Computed values

* hexagonal BaCuGe [P63/mmc, No. 194], (11-24) face: DFT-r2SCAN vacuum work function 2.95 eV
* rhombohedral Ni5Pt3 [R-3m, No. 166], (10-11) face: DFT-r2SCAN (remark: on the Ni3Pt side of (10−11), O next to Ni, H to Pt) dissociative adsorption barrier of gas-phase H2O (r2SCAN) 0.24 eV, energy barrier for H2O dissociation from the molecularly adsorbed state (r²SCAN) 0.70 eV, ETS for H2O dissociation in r2SCAN 0.24 eV
* Al(TeO3)(OH) [P21/m]: DFT-HSE06 computed Eg (direct) 4.61 eV
* hexagonal Ba2AgAsS [P63/mmc, No. 194]: DFT-HSE06 computed Eg 1.00 eV
* orthorhombic Cd2(OH)2ClF [Pmc21, No. 26]: r2SCAN+rVV10 computed Eg 3.06 eV
* SnB2O5 [P21/c]: DFT-HSE06 computed Eg (direct) 3.82 eV, computed Eg (with SOC) 3.69 eV
* aluminate sodalite Sr4Al6O12S: r2SCAN+rVV10 computed Eg 3.70 eV
* rutile CrO2 [P42/mnm]: DFT-HSE06 computed Eg 0.00 eV
* tetragonal BaMn2Sb2 [I4/mmm, No. 139]: r2SCAN+rVV10 maximum on-site magnetic moment 4.13 μB, magnetic polarization J 0.00 T, magnetic energy difference ΔE = E_other − EFM (lowest-energy other order) -308 meV per magnetic atom [experiment: ordered moment 3.83 μB (tetragonal ThCr2Si2-type, single crystal, for Mn, 6 K, single-crystal neutron diffraction)]
* orthorhombic Rh2GeAs [Pmn21, No. 31]: DFT-r2SCAN enthalpy of formation -0.60 eV atom⁻¹
* tetragonal K2Ba5Mg4Mn8As12 [I4/mmm, No. 139]: r2SCAN+rVV10 volume per atom 23.9 Å³ per atom
* monoclinic Ba2Pb4(OH)2S5 [C2, No. 5]: DFT-HSE06 computed Eg 1.43 eV